{"compound": "O5Ta2", "space_group": "Pmmn, no. 59", "system": "(010)-plane biaxial strain: -1%", "method": "DFT-PBE", "lattice parameter a [Å]": 3.831, "b-axis lattice constant [Å]": 13.23, "lattice constant c [Å]": 3.866, "crystallographic density D_x [g/cm³]": 7.489, "average nearest-neighbor distance [Å]": 1.942, "shortest bond length from Ta to its first coordination sphere [Å]": 1.916, "observed": "unstrained O5Ta2 (α, tetragonal): density = 8.53 g/cm³ (X-ray)"}
{"compound": "CSi", "space_group": "P-6m2, no. 187", "method": "rev-vdW-DF2", "formation energy from the elements [eV atom⁻¹]": 1.1, "observed": "CSi (cubic, beta, F-43m): formation enthalpy = -65.3 kJ/mol (298.15 K)"}
{"compound": "Y2MnFeO6", "space_group": "P-6m2", "system": "at 16 GPa", "method": "DFT (r2SCAN)", "remark": "not the ground state", "magnetization M [μB per atom]": 0.9}
{"compound": "LaMg2O6Ta", "space_group": "R-3, no. 148", "system": "(0001)-plane biaxial strain: +2%", "method": "MS2", "electron band mass [m0]": 0.86}
{"compound": "WTiO4", "space_group": "Cmmm", "method": "PET-OMat-S (machine-learned potential)", "remark": "doubtful: it relaxed to a cell whose proportions differ from the given one's by over 8%; without LO-TO splitting", "ω_max(Γ) [cm-1]": 737}
{"compound": "Bi2S3", "system": "2D slab", "method": "hybrid DFT (HSE06)", "computed E_g^dir [eV]": 2.291}
{"compound": "ordered Sr0.5Ca0.5RuO3", "space_group": "Imm2, no. 44", "system": "+1% uniaxial deformation along [100]", "method": "WC", "magnetization M [μB per atom]": 0.4}
{"compound": "ordered Al0.75In0.25P", "space_group": "P-43m, no. 215", "method": "GW (G₀W₀@PBEsol)", "computed band gap [eV]": 2.3}
{"compound": "lanarkite-type MoO5Pb2", "method": "MS2", "computed band gap [eV]": 2.7, "observed": "band gap = 4.25 eV (single crystal, optical absorption edge)"}
{"compound": "AlO3Sc", "space_group": "R-3, no. 148", "method": "SevenNet-0 (machine-learned potential)", "volume per atom [Å^3/atom]": 10, "observed": "AlO3Sc (Pnma): volume = 9.30 Å³/atom (293 K, diffraction)"}
{"compound": "MnMoN2", "space_group": "P-6m2", "system": "on the lattice of WMoN2", "method": "WC", "magnetization M [μB per atom]": 0.8}
{"compound": "Bi4TeSe3", "space_group": "R-3m", "system": "+1% biaxial strain in the (0001) plane", "method": "PET-MAD-S 1.6 (machine-learned potential)", "strain energy [meV per atom]": 0.690, "average in-plane stress (tensile positive) [GPa]": 0.421}